Relaxed structures from a DFT study of InSb (F-43m) with Mg on 1.56% of the In sites (2.3×10²⁰ cm⁻³); periodic array of neutral dopants, at the undoped r2SCAN+rVV10 lattice

They can include metastable forms, forms that only their symmetry keeps from distorting, and reference structures, such as a clean host or a free molecule. Many lattices were held, and may come from another functional.

A doped cell (63 In, 1 Mg and 64 Sb atoms), relaxed in r2SCAN on the undoped crystal's lattice:
128
Lattice="0 13.0415 13.0415 13.0415 0 13.0415 13.0415 13.0415 0" pbc="T T T"
Mg 0 0 0
In 3.245 3.245 0.035
In 6.521 6.521 0
In 9.796 9.796 0.035
Sb 1.604 1.604 1.604
Sb 4.894 4.894 1.627
Sb 8.148 8.148 1.627
Sb 11.438 11.438 1.604
In 3.245 0.035 3.245
In 0.035 3.245 3.245
In 13.007 9.796 3.245
In 9.796 13.007 3.245
In 6.518 3.261 3.261
In 3.261 6.518 3.261
In 9.781 6.523 3.261
In 6.523 9.781 3.261
Sb 4.894 1.627 4.894
Sb 1.627 4.894 4.894
Sb 8.152 4.89 4.89
Sb 11.414 8.148 4.894
Sb 4.89 8.152 4.89
Sb 8.148 11.414 4.894
Sb 14.672 11.411 4.874
Sb 11.411 14.672 4.874
In 6.521 0 6.521
In 3.261 3.261 6.518
In 9.781 3.261 6.523
In 0 6.521 6.521
In 6.521 6.521 6.521
In 13.041 6.521 6.521
In 3.261 9.781 6.523
In 9.781 9.781 6.518
In 16.295 9.788 6.514
In 6.521 13.041 6.521
In 13.041 13.041 6.505
In 9.788 16.295 6.514
Sb 8.148 1.627 8.148
Sb 11.414 4.894 8.148
Sb 1.627 8.148 8.148
Sb 4.894 11.414 8.148
Sb 11.413 11.413 8.148
Sb 14.67 14.67 8.148
Sb 4.89 4.89 8.152
Sb 8.152 8.152 8.152
Sb 14.674 8.151 8.151
Sb 17.932 11.409 8.151
Sb 8.151 14.674 8.151
Sb 11.409 17.932 8.151
In 9.796 0.035 9.796
In 13.007 3.245 9.796
In 6.523 3.261 9.781
In 3.261 6.523 9.781
In 9.781 6.518 9.781
In 16.295 6.514 9.788
In 0.035 9.796 9.796
In 6.518 9.781 9.781
In 13.04 9.78 9.78
In 19.569 9.787 9.787
In 3.245 13.007 9.796
In 9.78 13.04 9.78
In 16.303 13.043 9.78
In 6.514 16.295 9.788
In 13.043 16.303 9.78
In 9.787 19.569 9.787
Sb 11.438 1.604 11.438
Sb 8.148 4.894 11.414
Sb 14.672 4.874 11.411
Sb 4.894 8.148 11.414
Sb 11.413 8.148 11.413
Sb 17.932 8.151 11.409
Sb 1.604 11.438 11.438
Sb 8.148 11.413 11.413
Sb 14.672 11.411 11.411
Sb 21.209 11.411 11.411
Sb 4.874 14.672 11.411
Sb 11.411 14.672 11.411
Sb 17.935 14.67 11.413
Sb 8.151 17.932 11.409
Sb 14.67 17.935 11.413
Sb 11.411 21.209 11.411
In 9.796 3.245 13.007
In 6.521 6.521 13.041
In 13.041 6.505 13.041
In 3.245 9.796 13.007
In 9.78 9.78 13.04
In 16.303 9.78 13.043
In 6.505 13.041 13.041
In 13.041 13.041 13.041
In 19.577 13.041 13.041
In 9.78 16.303 13.043
In 16.303 16.303 13.04
In 13.041 19.577 13.041
Sb 11.411 4.874 14.672
Sb 14.67 8.148 14.67
Sb 8.151 8.151 14.674
Sb 4.874 11.411 14.672
Sb 11.411 11.411 14.672
Sb 17.935 11.413 14.67
Sb 8.148 14.67 14.67
Sb 14.672 14.672 14.672
Sb 21.209 14.672 14.672
Sb 11.413 17.935 14.67
Sb 17.932 17.932 14.674
Sb 14.672 21.209 14.672
In 9.788 6.514 16.295
In 6.514 9.788 16.295
In 13.043 9.78 16.303
In 9.78 13.043 16.303
In 16.303 13.04 16.303
In 13.04 16.303 16.303
In 19.569 16.295 16.295
In 16.295 19.569 16.295
Sb 11.409 8.151 17.932
Sb 8.151 11.409 17.932
Sb 14.67 11.413 17.935
Sb 11.413 14.67 17.935
Sb 17.932 14.674 17.932
Sb 14.674 17.932 17.932
Sb 21.193 17.931 17.931
Sb 17.931 21.193 17.931
In 9.787 9.787 19.569
In 13.041 13.041 19.577
In 16.295 16.295 19.569
In 19.562 19.562 19.562
Sb 11.411 11.411 21.209
Sb 14.672 14.672 21.209
Sb 17.931 17.931 21.193
Sb 21.193 21.193 21.193
